DFT results

As measured, unstrained CrVO4 (Cmcm) has an ordered moment of 2.1 μB (for Cr, 4.2 K).
Task: estimate the revTPSS result for CrVO₄ in I4₁md, no. 109 (+2.25% shear, axes [100] and [001]).
Answer: largest spin moment on one atom 2.485 μB

Task: estimate the PBE+U result for CrMnV₂O₈ in C2/m, no. 12.
Answer: largest spin moment on one atom 3.860 μB

Q: What does PBE+U give for CsFeSe2O8 in P321?
A: The largest spin moment on one atom is 4.330 μB.

Q: What does HSEsol give for Sr₂HfRuO₆ in I4/m, no. 87?
A: The largest spin moment on one atom is 1.486 μB.

Experimentally, BaMnSb2 (I4/mmm) has an ordered moment of 3.95 μB (for Mn, at 4 K, by neutron diffraction, on a single crystal).
Q: What does DFT (PBEsol) give for BaMnSb₂ in I4/mmm, no. 139 (+1.5% uniaxial deformation along [110], cell otherwise fixed)?
A: The largest spin moment on one atom is 3.645 μB, the energy relative to the unstrained cell is 1.711 meV/atom and the uniaxial stress, positive in tension is 1.283 GPa.

Task: estimate the DFT (PBE) result for Ta₃Ni₃B in Fd3̄m, no. 227.
Answer: largest spin moment on one atom 0.000 μB

Q: What does DFT (PBEsol) give for KCrO2 in C2/m (+1% biaxial strain in the (100) plane)?
A: The largest spin moment on one atom is 2.601 μB, the energy relative to the unstrained cell is 1.489 meV/atom and the mean in-plane stress, positive in tension is 2.219 GPa.

Task: estimate the DFT (r2SCAN) result for Hf₃VN₄ in Pm3̄m, no. 221 (fixed Hf₃TiN₄ cell) (remark: doubtful).
Answer: largest spin moment on one atom 2.212 μB, Poisson's ratio (Hill average) 0.231, longitudinal speed of sound in a polycrystal 6.603 km/s, transverse speed of sound in a polycrystal 3.906 km/s and elastic Debye temperature 577.8 K

Task: estimate the revTPSS result for CoCrO₄ in Pnma, no. 62 (+4.5% shear, axes [001] and [100]).
Answer: largest spin moment on one atom 0.623 μB

Q: What does LAK give for Sc2FeAlO6 in C2/m (remark: doubtful)?
A: The largest spin moment on one atom is 3.950 μB.

Task: estimate the DFT (PBEsol) result for Na₂LaNdO₄ in I4̄m2, no. 119 (ε_[110] = +3%, uniaxial) (remark: doubtful: the cells may be in different spin or electronic states, so their differences needn't come from the stated change).
Answer: largest spin moment on one atom 2.799 μB and energy relative to the unstrained cell -8.919 meV/atom

Task: estimate the DFT (PBE) result for FeCoGeSi in P2₁, no. 4 (+1% isotropic strain within the (001) plane).
Answer: largest spin moment on one atom 0.793 μB, energy relative to the unstrained cell 2.261 meV/atom and mean in-plane stress, positive in tension 3.053 GPa

Q: What does PBE+U give for Sr₃MnGaO₆ in C2/c, no. 15?
A: The largest spin moment on one atom is 3.870 μB.

Task: estimate the DFT (r2SCAN) result for Li₂MnCoO₃ in P2₁2₁2₁, no. 19.
Answer: largest spin moment on one atom 4.340 μB

As measured, MnTe (NiAs type, P63/mmc) has an ordered moment of 5 μB (for Mn).
Task: estimate the hybrid DFT (HSE06) result for MnTe in Cmcm, no. 63.
Answer: largest spin moment on one atom 4.326 μB

Task: estimate the DFT (r2SCAN) result for V₄Co₃AgO₁₂ in C2/m, no. 12.
Answer: largest spin moment on one atom 2.530 μB

Task: estimate the DFT (PBE) result for Hf2ZrCr2Si3 in Cmcm.
Answer: largest spin moment on one atom 0.000 μB

Task: estimate the optB88-vdW result for Li4VH4 in I4/m (remark: not the ground state).
Answer: largest spin moment on one atom 2.345 μB

Task: estimate the DFT (PBE) result for Sr₂LaRuO₆ in R3̄, no. 148 (+1.5% isotropic strain within the (112̄0) plane).
Answer: largest spin moment on one atom 1.565 μB, energy relative to the unstrained cell 3.655 meV/atom and mean in-plane stress, positive in tension 2.612 GPa

Task: estimate the DFT (PBE) result for Cr₂Al₃Si in Fd3̄m, no. 227.
Answer: largest spin moment on one atom 1.680 μB

Q: What does HSEsol give for Ni₃SO₆ in R3, no. 146 (remark: not the ground state)?
A: The largest spin moment on one atom is 1.692 μB.

Q: What does DFT (PBE) give for Mg₇Ni₈Al₃ in C2/m, no. 12?
A: The largest spin moment on one atom is 0.000 μB.

Task: estimate the rev-vdW-DF2 result for Mo₄InS₈ in F4̄3m, no. 216.
Answer: largest spin moment on one atom 0.193 μB

Q: What does DFT-LDA give for MnPt₂Pd₉ in P3̄m1, no. 164 (fixed MnPt₂Ni₉ cell)?
A: The largest spin moment on one atom is 3.052 μB.

Q: What does PBE+U give for EuGd₂F₈ in C2/m, no. 12?
A: The largest spin moment on one atom is 6.840 μB.

Task: estimate the PBE+U result for NaNiTiO4 in Imma.
Answer: largest spin moment on one atom 1.420 μB

Task: estimate the hybrid DFT (HSE06) result for a sheet of MnBr2.
Answer: largest spin moment on one atom 4.577 μB

Task: estimate the PBE+U result for La₂TiBiO₆ in R3, no. 146 (pressure: 2 GPa).
Answer: largest spin moment on one atom 0.426 μB

Q: What does PBE+U give for In2CrF5 in Cmcm?
A: The largest spin moment on one atom is 2.900 μB.

Task: estimate the DFT (r2SCAN) result for SrNiCO₄ in Ccc2, no. 37.
Answer: largest spin moment on one atom 1.590 μB

Task: estimate the PBE+U result for La₃CoTiO₈ in Cmcm, no. 63.
Answer: largest spin moment on one atom 2.980 μB

Experiment gives Fe3PO7 (R3m) an ordered moment of 4.3 μB (rhombohedral, non-centrosymmetric, powder, for Fe).
Q: What does DFT (r2SCAN) give for grattarolaite (Fe₃PO₇)?
A: The largest spin moment on one atom is 4.040 μB.